In experiments on SiO2 (P3221), the volume is 12.57 Å³/atom (diffraction).
Task: estimate the DFT (r2SCAN) result for β-cristobalite silica [I4̄2d, No. 122].
Answer: V/N 15.0 A^3/atom

Q: What does HSE06+D3(BJ) give for ordered Si₀.₅Ge₀.₅S₁.₅Se₀.₅ [P1, No. 1]?
A: The V/N is 24.8 A^3/atom.

Q: What does hybrid DFT (HSE06) give for LaPd₂As₂ [Fmmm, No. 69]?
A: The V/N is 19.3 A^3/atom.

Q: What does DFT-PBEsol give for NaBVO₄ [I4̄, No. 82]?
A: The V/N is 12.2 A^3/atom.

Q: What does rev-vdW-DF2 give for monoclinic silicon arsenide (at 3 GPa)?
A: The V/N is 21.2 A^3/atom.

Task: estimate the DFT-PBEsol result for Ga₂AlAs₃ [I4̄m2, No. 119] (+2% biaxial strain parallel to (001)).
Answer: V/N 23.2 A^3/atom

Q: What does SevenNet-0 (machine-learned potential) give for Mg₄Cu₃AgAl₄ [P2/m, No. 10]?
A: The V/N is 16.6 A^3/atom.

Q: What does r2SCAN+SOC give for Ru₃Zn [Pmmm, No. 47]?
A: The V/N is 13.5 A^3/atom.

Q: What does DFT-PBEsol give for Ga₂STe₂ [Imm2, No. 44] (at 2 GPa)?
A: The V/N is 26.2 A^3/atom.

Q: What does hybrid DFT (HSE06) give for LaTaSbO [P4/nmm, No. 129]?
A: The V/N is 21.3 A^3/atom.

Q: What does DFT-PBEsol give for La₂Zr₂O₅Te₂ [I4/mmm, No. 139]?
A: The V/N is 19.9 A^3/atom.

Q: What does SevenNet-0 (machine-learned potential) give for Ni₄Zn₃Al [I4/mmm, No. 139] (at 7.5 GPa)?
A: The V/N is 11.6 A^3/atom.

Task: estimate the DFT (r2SCAN) result for La₂YCd [P4/mmm, No. 123] (remark: doubtful: two programs disagree under PBEsol).
Answer: V/N 31.4 A^3/atom

Task: estimate the PET-OMAD-S+D3(BJ) (machine-learned potential) result for Mg2STe [I-42d] (at 2 GPa).
Answer: V/N 25.4 A^3/atom

Task: estimate the HISS+SOC result for Zn₂SnTe₄ [P4̄2m, No. 111].
Answer: V/N 31.9 A^3/atom

Task: estimate the r2SCAN+D3(BJ)-ATM result for stannite Cu₂CdGeTe₄ (uniaxial strain ε = -1.6% along [001]).
Answer: V/N 28.1 A^3/atom

Q: What does LAK give for Ru₃Si [Fm3̄m, No. 225]?
A: The V/N is 14.2 A^3/atom.

Task: estimate the vdW-DF2 result for BaCa3Te4 [P4/mmm] (at 2 GPa).
Answer: V/N 35.9 A^3/atom

Task: estimate the TPSS result for MgGeN₂ (magnesium germanium nitride) [R3m, No. 160] (uniaxial strain ε = +0.5% along [0001]).
Answer: V/N 12.1 A^3/atom

Experimentally, unstrained NiSi (Pnma) has a volume of 12.15 Å³/atom (diffraction).
Q: What does DFT (r2SCAN) give for B20 nickel monosilicide [P2₁3, No. 198] (uniaxial strain ε = -2.4% along [111])?
A: The V/N is 11.0 A^3/atom.

Task: estimate the DFT (LDA) result for CoCu2In [P4/mmm].
Answer: V/N 12.6 A^3/atom

Q: What does HSEsol give for GeSi3C6 [Cm] (at 15 GPa)?
A: The V/N is 9.0 A^3/atom.

Q: What does hybrid DFT (HSE06) give for TaNbW2 [Fm-3m]?
A: The V/N is 16.7 A^3/atom.

Q: What does hybrid DFT (HSE06) give for Y2In2S [R-3m]?
A: The V/N is 26.4 A^3/atom.

Task: estimate the r2SCAN+D3(BJ)-ATM result for NOClF₄ [I4cm, No. 108] (at 3 GPa).
Answer: V/N 12.6 A^3/atom

Task: estimate the DFT-PBEsol result for Gd₅ScTeO₁₂ [P1, No. 1].
Answer: V/N 13.5 A^3/atom

Task: estimate the PET-OMat-S (machine-learned potential) result for YSc₂Ga₃N₆ [P3̄m1, No. 164].
Answer: V/N 11.2 A^3/atom

Q: What does r2SCAN+rVV10 give for ordered Cd₀.₂Zn₀.₈O [R3m, No. 160] (+3% biaxial strain parallel to (0001))?
A: The V/N is 12.9 A^3/atom.

Q: What does SevenNet-0 (machine-learned potential) give for AlGa₃TiO₈ [Cm, No. 8]?
A: The V/N is 11.3 A^3/atom.

Q: What does PET-OMat-S (machine-learned potential) give for NbAuLi [Cmme, No. 67] (at 9 GPa)?
A: The V/N is 14.9 A^3/atom.

Task: estimate the BEEF-vdW result for Ru₃RhAl₄ [Cmmm, No. 65].
Answer: V/N 13.6 A^3/atom

Q: What does HSEsol give for ordered Mg₀.₇₅Cd₀.₂₅S [P4̄3m, No. 215] (uniaxial strain ε = -1.5% along [001])?
A: The V/N is 22.8 A^3/atom.